First-principles data

MnAuNiIn (F-43m), +2.25% shear strain between [110] and [001] by DFT-PBEsol => density of states within about 0.2 eV of the Fermi energy 0.569 states/eV per atom, mean Fermi speed 5.748 10⁵ m/s, DOS spin polarization near EF -29.63 %, maximum local spin moment 3.685 Bohr magnetons, E_strained − E_unstrained 1.293 meV/atom, τ_shear 1.179 GPa
halite (ClNa) by HSE06+D3(BJ) => theoretical Eg (direct) 6.384 eV; vs experiment: band gap = 8.5 eV
rhombohedral HgPbSeTe (R3m) by PET-OMat-S (machine-learned potential) => minimum optical phonon frequency ω_min at the Γ point (imaginary modes negative) 35.64 1/cm
orthorhombic AuITe2 (Pmma) by DFT-PBE (remark: doubtful) => density of states within about 0.2 eV of the Fermi energy 0.146 states/eV per atom
ZrNbN2 (P3m1) by DFT-r2SCAN => ΔHf -1.58 eV/atom
monoclinic Ge2Ni3RuSi2 (Pm) by MACE-MPA-0 (machine-learned potential) => Hill-averaged shear modulus GH 68.91 GPa, VRH Young's modulus 179.8 GPa
orthorhombic NbO7Y3 (Cmmm) by PW91 => cell volume per atom 13.7 Å^3/atom
Y3AlN4 (R-3m) by B3LYP+D3(BJ)-ATM => theoretical VBM–CBM gap 1.83 eV
trigonal CdMgTe2 (P3m1) by DFT-PBEsol => theoretical VBM–CBM gap 1.31 eV
orthorhombic NiSi4Ti (Amm2), at 4 GPa by MS2 => cell volume per atom 12.8 Å^3/atom
orthorhombic GeS3Sc2Te (Imm2), +2.4% (001) biaxial strain by DFT (LDA) => E_strained − E_unstrained 11.32 meV/atom, average of the two in-plane principal stresses (tension taken as positive) 3.638 GPa
orthorhombic Co3Ni3TiW (Pmm2) by DFT (LDA) => net magnetic moment μ 0.00 Bohr magnetons per atom
orthorhombic Al4As2PSb (Pmm2), ε_biax = +3% in the (001) plane, all other strains zero by DFT (LDA) => electron band mass 0.17 m0
D022 TiAl3 (I4/mmm) by DFT-PBEsol => density of states within about 0.2 eV of the Fermi energy 0.444 states/eV per atom, mean Fermi speed 4.563 10⁵ m/s
trigonal AlGaPSb (P3m1) by MACE-MPA-0 (machine-learned potential) => cell volume per atom 25.1 Å^3/atom
trigonal Bi2SbSe3 (P3m1) by DFT-PBE => theoretical VBM–CBM gap 0.00 eV
rutile-type CaBr2 (P42/mnm), at 2 GPa by DFT-r2SCAN => change in cell volume -5.787 %
orthorhombic S3SeSn2 (Pmc21), [010] axis strained uniaxially by -1.2% by PBE+D3(BJ) => lattice parameter a 3.721 Å, lattice parameter b 6.337 Å, unit cell dimension c 11.86 Å, density 4.898 g/cc, avg. NN distance rNN 2.592 Å, d_min(S–first shell) 2.565 Å
Mo6S8Sn Chevrel phase, +1.6% (10-10) biaxial strain by DFT-PBE (remark: doubtful) => density of states within about 0.4 eV of the Fermi energy 0.465 states/eV per atom
S2W, 2D sheet, ε_biax = +1% in plane by PET-MAD-S 1.6 (machine-learned potential) => E_strained − E_unstrained 3.723 meV/atom, average in-plane stress (tensile positive) 1.999 N/m
cubic Cr4MgO8 (F-43m), FM spin arrangement by AM05 => net magnetic moment μ 0.77 Bohr magnetons per atom
tetragonal BiO2Tb2 (I4/mmm), +1.5% (100) biaxial strain by WC => density of states within about 0.2 eV of the Fermi energy 2.341 states/eV per atom, DOS spin polarization near EF -94.54 %, maximum local spin moment 5.837 Bohr magnetons
tetragonal HfO3Sr (I4/mcm), [100] axis strained uniaxially by +0.75% by DFT-PBE => static k value 41.4; vs experiment: unstrained HfO3Sr (orthorhombic perovskite, Pnma): static permittivity = 26.2 (300 K, parallel-plate capacitance)
L12 Fe3Ge by revPBE => net magnetic moment μ 1.69 Bohr magnetons per atom; vs experiment: net moment = 1.65 μB/atom (by magnetisation measurements)